Computed values

| Compound | Space group | Case | Method | Remark | Result | observed |
|---|---|---|---|---|---|---|
| C15b Cu5Zr | - | - | PBEsol | - | lattice constant a 6.797 Å | a = 6.87 Å |
| HgPd | - | (110) thin film, ~11 Å thick, outermost Hg replaced by Fe | LDA | - | work function 4.88 eV | - |
| monoclinic NiPdSi2 | #11 | (001)-oriented surface, 17.8 Å thick layer | PBEsol | doubtful: it includes the strain energy of another functional's geometry | surface energy 2.03 J/m² | - |
| orthorhombic FeB2 | #62 | (100)-oriented surface, 4.8 Å thick layer | r²SCAN | doubtful: the gap is so narrow that the bands may be crossed or inverted | calculated smallest direct gap 0.236 eV | - |
| Ga2PN | P-4m2 | - | PBEsol | - | density 4.985 g/cm³; mean distance to the nearest neighbour 2.099 Å; mean distance from P to its 4 nearest neighbours 2.282 Å; mean distance from N to its 4 nearest neighbours 2.038 Å | - |
| monoclinic ordered Sn0.5Ge0.5O2 | #14 | (001)-oriented surface, 5.1 Å thick layer | PBE | - | electron affinity 6.31 eV | - |
| rhombohedral InTl | #166 | (11-20)-oriented surface, 5.2 Å thick layer | PBE | - | surface energy 0.34 J/m² | - |
| triclinic Zn4CdMgO5Cl | #1 | far configuration | PBEsol | doubtful | interaction energy of the pair (negative for attraction) 0.147 eV | - |
| tetragonal MnCrTe2 | #123 | - | PBE | without LO-TO splitting | highest zone-center phonon frequency 167 cm⁻¹ | - |
| rhombohedral TiNiCl6 | #146 | 2D form, 2-layer-thick film | PBE | - | electron affinity 5.60 eV | - |
| monoclinic MoSi3C4 | #8 | neutral Si on the C site (site 8 of 8), 32-atom simulation cell, with respect to the elemental phases | LDA | doubtful: it includes the strain energy of another functional's geometry | formation energy 2.30 eV | - |
| HfTiO4 | C2/m | (100) surface, 5.1 Å film | PBEsol | - | ionization potential 6.17 eV | - |
| monoclinic ZnMg2Cl6 | #12 | 2D form, 1L | HSE06@PBE | - | electron affinity 2.64 eV | - |
| trigonal SnPb2S2Se | #156 | - | PBE | doubtful: the gap is so narrow that the bands may be inverted | mean electron effective mass 0.14 electron masses | - |
| Mg2TiSiO6 | R3 | neutral Mg-on-Ti antisite, 40-atom cell | mBJ | - | net spin moment of the cell 2 μB; largest spin moment on one atom 0.443 μB | - |
| hexagonal TiSiC2 | #186 | - | PBEsol | - | lowest optical phonon at the zone centre (negative if imaginary) 103.1 cm⁻¹ | - |
| Zr | - | (111) thin film, ~10 Å thick, outermost Zr replaced by Ti | r²SCAN | - | net magnetic moment 0.64 μB per atom | - |
| orthorhombic PdTh | #62 | (001)-oriented surface, 8.7 Å thick layer | r²SCAN | - | surface energy 1.45 J/m² | - |
| trigonal SnGa2Ag9 | #164 | - | PBEsol | doubtful | energy of mixing from Ag3Ga and Ag3Sn in the Pm-3m structure 5.897 meV/atom | - |
| thortveitite-type V2Cd2O7 | - | (110)-oriented surface, 5.4 Å thick layer | rSCAN | - | electron affinity 4.73 eV | - |
| trigonal ordered In0.5Ga0.5N | #156 | S dopant on a N site (next to 1 Ga and 3 In), +1% biaxial strain in the (0001) plane (indexed on the ordered cell), 1 in 18 | PBE | doubtful: it includes the strain energy of another functional's geometry | substitution energy 0.94 eV | - |
| TiV3Al2C2 | P3m1 | Cd substituting for Al (next to 6 Al and 6 V), 1 in 8 | PBEsol | - | substitution energy 0.96 eV | - |
| trigonal SnTiSe | #156 | (11-20)-oriented surface, 8.4 Å thick layer | PBEsol | - | mean distance to the nearest neighbour 2.564 Å; distance between the film's outermost nuclei 7.890 Å; shortest distance between two atoms 2.407 Å | - |
| triclinic As3SbSeTe5 | #1 | P dopant on a Te site (site 4 of 5), 1-in-15 replacement | PET-OMat-S (machine-learned potential) | - | substitution energy 0.75 eV | - |